Simulation summary

## Cu1 Ni1 O2 in C2/m, +1% biaxial strain in the (001) plane, other dimensions held
r²SCAN+SOC results
remark: doubtful
magnetization M: 0.25 μB per atom

## Cd1 Ir2 Sn2 in P3̄m1, +2% biaxial strain in the (0001) plane
HSE06 results
calculated energy band gap: 0.00 eV

## Br2 Ca1 in Fm3̄m
HSE06 results
ρ_calc: 3.639 g/cc
mean nearest-neighbour (NN) spacing: 3.094 Å
unit-cell parameter a: 7.146 Å
mean distance between the calcium site and the 8 closest atoms: 3.094 Å
measured: Br2 Ca1 (rhombic, Pnnm): density 3.38 g/cm³

## Br2 Fr2 I1 K1 in C2/m
PBEsol results
mean atomic volume: 47.1 Å^3/atom

## Al5 As3 N2 in I4̄m2
PET-OMat-S (machine-learned potential) results
enthalpy of formation: -0.58 eV/atom

## Al2 As1 B2 N2 Sb1 in Cm
vdW-DF-cx results
DOS within ~0.2 eV of EF: 0.043 states/eV per atom

## As1 Rh1 Se1 in P2₁3, -1.5% biaxial strain in the (111) plane
r²SCAN results
calculated energy band gap: 1.03 eV

## Hf4 P1 in Pm3̄m
MACE-MPA-0 (machine-learned potential) results
enthalpy of formation: -0.23 eV/atom

## TiAuAl in Immm
MACE-MPA-0 (machine-learned potential) results
remark: without LO-TO splitting
highest-frequency Γ mode without LO–TO splitting: 303 cm-1

## Al4 Cu2 Pt1 in Cmmm
HSE06 results
DOS within ~0.2 eV of EF: 0.150 states/eV per atom

## Cd1 Pb1 Se4 Sn2 in C2/m
r²SCAN+SOC results
calculated energy band gap: 0.39 eV

## Ge1 Pb1 Si6 in Cm
PBEsol results
calculated energy band gap: 0.00 eV

## La2 O2 Pt1 in I4/mmm
r²SCAN results
remark: doubtful
electron effective mass m*: 0.41 m_e

## Cd1 Cu2 Se1 Si1 Te3 in Cm, -1% uniaxial strain along [100]
r²SCAN+SOC results
calculated Eg^dir: 0.581 eV

## Al1 Ca1 Lu2 O1 in P4/mmm
SevenNet-0 (machine-learned potential) results
incompressibility: 87 GPa

## Rb2Li3I5 in C2/m
PBEsol results
average high-frequency dielectric constant: 3.398
zero-frequency electronic refractive index (directional average): 1.843

## In2 N1 P1 in P3m1, -1.5% biaxial strain in the (0001) plane
LDA results
calculated energy band gap: 0.00 eV

## Cd3 N1 in P6̄m2
WC results
DOS within ~0.2 eV of EF: 0.534 states/eV per atom
average band velocity magnitude at EF: 4.729 10⁵ m/s

## tetragonal SiS₂
PBEsol results
average κL at room temperature: 10.48 W m⁻¹ K⁻¹
lattice thermal conductivity perpendicular to the c axis at room temperature: 9.466 W m⁻¹ K⁻¹
lattice thermal conductivity parallel to c (300 K): 12.52 W m⁻¹ K⁻¹
mean κ_lat of the monoisotopic crystal at room temperature: 10.64 W m⁻¹ K⁻¹

## Al1 Cu1 W1 in Imma, on the lattice of TaCuAl
BEEF-vdW results
DOS within ~0.2 eV of EF: 0.363 states/eV per atom

## NiAgPb4 in P4/mmm
r²SCAN results
minimum optical phonon frequency ω_min at the Γ point (imaginary modes negative): 21.28 cm-1

## Mg1 Y1 Zn4 in P6/mmm
HISS results
DOS within ~0.2 eV of EF: 0.401 states/eV per atom

## Bi1 F8 Hg1 Sb1 in Cm
r²SCAN results
enthalpy of formation: -2.25 eV/atom

## InSnGaF6 in P3
rVV10 results
stiffness matrix element C13: 11.20 GPa
stiffness matrix element C33: 17.94 GPa
stiffness matrix element C44: 13.11 GPa
Poisson's ratio (Voigt–Reuss–Hill average): 0.285
longitudinal acoustic velocity (polycrystalline average): 2.766 km/s
polycrystalline transverse sound velocity: 1.517 km/s

## Cd1 S3 Se2 Sn4 in I4mm
vdW-DF-cx results
mean atomic volume: 24.8 Å^3/atom

## Pt1 W1 in P4/nmm
HSE06 results
enthalpy of formation: -0.21 eV/atom

## AgSn4 in I4/mmm
PET-OMat-S (machine-learned potential) results
mean atomic volume: 25.8 Å^3/atom

## Ca1 Cu2 Si2 in Fmmm
PBEsol results
mean atomic volume: 15.8 Å^3/atom
measured: Ca1 Cu2 Si2 (I4/mmm): volume 16.32 Å³/atom (diffraction)

## Bi1 Ca2 Cd1 Sb1 in Cmc2₁
PBEsol+D3(BJ) results
remark: doubtful: it includes the strain energy of another functional's geometry
enthalpy of formation: -0.75 eV/atom

## ordered BaSe₀.₂₅Te₀.₇₅ in Pmmm, at 6 GPa
PBEsol results
calculated energy band gap: 1.15 eV

## half-Heusler TiPtGe in F4̄3m, +3% biaxial strain in the (110) plane
PBEsol results
remark: without LO-TO splitting
highest-frequency Γ mode without LO–TO splitting: 240 cm-1

## cubic PbTiO3 in Pm-3m
HSE12 results
calculated energy band gap: 3.09 eV